DFT results

Q: What does rSCAN give for Hf$_2$NOZr$_6$ in Fm$\bar{3}$m (uniaxially strained by +1% along [110])?
A: The electronic DOS in a window of about ±0.2 eV centered on the Fermi energy is 0.779 states/eV per atom.

Task: estimate the DFT-PBEsol result for SrSnSe2 in Pmc21.
Answer: volume per atom 28.7 Å³/atom

Task: estimate the vdW-DF2 result for As$_2$Ga$_4$NSb in R3m.
Answer: electronic DOS in a window of about ±0.2 eV centered on the Fermi energy 0.136 states/eV per atom

Task: estimate the DFT (r2SCAN) result for AuCu$_7$ in Fm$\bar{3}$m.
Answer: formation energy per atom 0.00 eV atom⁻¹

Task: estimate the GFN1-xTB (tight binding) result for wurtzite indium(III) arsenide (shear strain of +2.25% between the [0001] and [1$\bar{1}$00] directions).
Answer: strain energy per atom 0.493 meV/atom and shear stress 0.247 GPa

Task: estimate the HSE06+D3 result for FeNb$_2$S$_6$ in Cm (uniaxially strained by -1.6% along [010]).
Answer: calculated lowest direct band-gap energy E$_{dir}$ 1.880 eV, strain energy per atom 2.339 meV/atom and uniaxial stress σ (positive in tension) -2.456 GPa

Q: What does rev-vdW-DF2 give for S$_3$Si$_2$ in P$\bar{3}$1m?
A: The electronic DOS in a window of about ±0.2 eV centered on the Fermi energy is 0.366 states/eV per atom.

Q: What does DFT-PBEsol give for AgLi$_2$NaRb$_4$Te$_4$ in I$\bar{4}$2m?
A: The volume per atom is 32.7 Å³/atom.

Q: What does PBEsol+DMFT give for Pt$_3$V in P6$_3$/mmc?
A: The largest screened d-shell local moment in the paramagnetic phase is 0.643 μB, the largest instantaneous d-electron local moment is 1.969 μB and the quasiparticle mass renormalisation is 1.294.

Task: estimate the DFT-PBEsol result for Ge$_2$Ir$_2$Ni in P4/mbm (under an applied pressure of 5 GPa).
Answer: volume per atom 13.9 Å³/atom

Task: estimate the DFT-PBEsol result for nickel in Fm$\bar{3}$m (uniaxially strained by -0.75% along [111]).
Answer: electronic DOS in a window of about ±0.2 eV centered on the Fermi energy 1.677 states/eV per atom, ⟨v$_F$⟩ 2.807 10⁵ m/s, spin polarization around the Fermi energy -79.92 %, maximum atom-resolved spin moment 0.601 μB, strain energy per atom 0.674 meV/atom and uniaxial stress σ (positive in tension) -2.693 GPa
In the lab, unstrained Ni (Fm-3m) shows an ordered moment of 0.62 μB (for Ni, neutron scattering).

Q: What does PET-OMat-S (machine-learned potential) give for AlB2-type TaB2 in P6/mmm?
A: The G$_{VRH}$ is 200.4 GPa, the Young's modulus (Voigt–Reuss–Hill average) is 489.3 GPa, the c$_{11}$ is 593.9 GPa, the c$_{12}$ is 134.1 GPa, the c$_{13}$ is 197.3 GPa and the c$_{33}$ is 406.7 GPa.
In experiments on TaB2 (P6/mmm), the shear modulus is 228 GPa (powder) and the Young's modulus is 551 GPa (powder).